DFT results

- Nb2O8Pb3 [#166], with the lattice vectors of Ba3Nb2O8: hybrid DFT (HSE06) average electron effective mass 1.49 m_0
- La6Co2Mn [P-31m]: DFT-PBEsol (remark: without LO-TO splitting) highest phonon wavenumber at q = 0 (without LO–TO splitting) 137 1/cm
- Pb2S3Sn2Te [#25], [100] axis strained uniaxially by -2.4%: DFT (r2SCAN) volume per atom 27.9 Å³/atom
- CuNNpO [#129]: DFT-PBEsol volume per atom 11.4 Å³/atom
- CaGa2YZn2 [#164], biaxially strained by +1% in the (0001) plane: DFT (r2SCAN) out-of-plane strain ε⊥ for the (0001) orientation -0.799 %
- α-O7Si2Y2, [001] axis strained uniaxially by +0.5%: hybrid DFT (HSE06) calculated electronic band gap 6.54 eV
- Hf3MoSe6 [#148]: SevenNet-l3i5 (machine-learned potential) volume per atom 22.2 Å³/atom
- MgO6TaTi2 [#146], biaxially strained by +1.6% in the (0001) plane: DFT (r2SCAN) a-axis lattice constant 5.244 angstrom, cell parameter along the c axis 13.59 angstrom, density 6.111 g/cm3, avg. NN distance rNN 2.020 angstrom, d_min(O–first shell) 1.979 angstrom, maximum distance from O to its first-shell neighbors 2.162 angstrom
- Ta5W2 [I4/mmm]: DFT (r2SCAN) volume per atom 17.4 Å³/atom
- Mn2Sc2Ta [#65]: hybrid DFT (HSE06) (remark: doubtful: it relaxed to a cell whose proportions differ from the given one's by over 8%) formation energy 0.22 eV per atom
- Ag3AsO4 [R3c]: hybrid DFT (HSE06) (remark: doubtful) calculated direct band gap 1.423 eV; vs observed: Ag3AsO4 (P-43n): band gap = 1.6 eV (powder)
- C2H4N2Se2 [#14]: r2SCAN+D3(BJ) volume per atom 13.5 Å³/atom
- AlNZr3 [#63], [001] axis strained uniaxially by -1.5%: HSEsol DOS near EF (about ±0.2 eV) 0.392 states/eV per atom, strain energy per atom 2.827 meV per atom, applied uniaxial stress (σ > 0 for tension) -3.641 GPa
- CTe2 [P42/mnm]: HSE06+D3 volume per atom 40.3 Å³/atom
- SSe7Sn3Ti [#156]: HSE06+D3(BJ) formation energy -0.65 eV per atom
- B6CaO12Pb2 [#148], biaxially strained by -0.75% in the (0001) plane: r2SCAN+rVV10 volume per atom 11.5 Å³/atom
- Pt4S7Se3Sn [#156], at a pressure of 3 GPa: r2SCAN+D3(BJ) a-axis lattice constant 3.611 angstrom, cell parameter along the c axis 24.80 angstrom, density 8.065 g/cm3, avg. NN distance rNN 2.445 angstrom, d_min(Se–first shell) 2.470 angstrom, maximum distance from Se to its first-shell neighbors 2.640 angstrom
- Hg2MgTe6Zn3 [#5], ε_biax = +1.6% in the (001) plane, all other strains zero: DFT-PBEsol harmonic average of the effective mass of holes over crystal directions 0.125 m_0, strain energy per atom 4.389 meV per atom, average in-plane stress (σxx + σyy)/2 (tensile > 0) 1.436 GPa
- Al4AsN2Sb [#25], biaxially strained by +2% in the (100) plane: DFT (r2SCAN) (remark: doubtful: the k-mesh, or the interpolation on it, may be too coarse) a-axis lattice constant 3.244 angstrom, density 4.149 g/cm3, avg. NN distance rNN 2.092 angstrom, d_min(Sb–first shell) 2.613 angstrom, maximum distance from Sb to its first-shell neighbors 2.783 angstrom, out-of-plane strain ε⊥ for the (100) orientation -2.788 %
- HfGeO4 [I41/a]: DFT (r2SCAN) calculated electronic band gap 4.94 eV
- CdZn2SeTe2 [P3m1]: PET-OMAD-S (machine-learned potential) stiffness matrix element C44 17.99 GPa, ν (Hill average) 0.320, longitudinal wave speed cL in a polycrystal 3.595 km/s, transverse acoustic velocity vT in polycrystalline form 1.850 km/s, ΘD (elastic) 202.9 K
- RuSn2 [#225]: rSCAN formation energy -0.01 eV per atom
- Sr4Rh3P [Pmm2]: PET-OMat-S (machine-learned potential) (remark: without LO-TO splitting) highest phonon wavenumber at q = 0 (without LO–TO splitting) 307 1/cm
- BiO2SbSe [#65], biaxially strained by -0.75% in the (001) plane: MACE-MPA-0 (machine-learned potential) strain energy per atom 1.016 meV per atom, average in-plane stress (σxx + σyy)/2 (tensile > 0) -1.204 GPa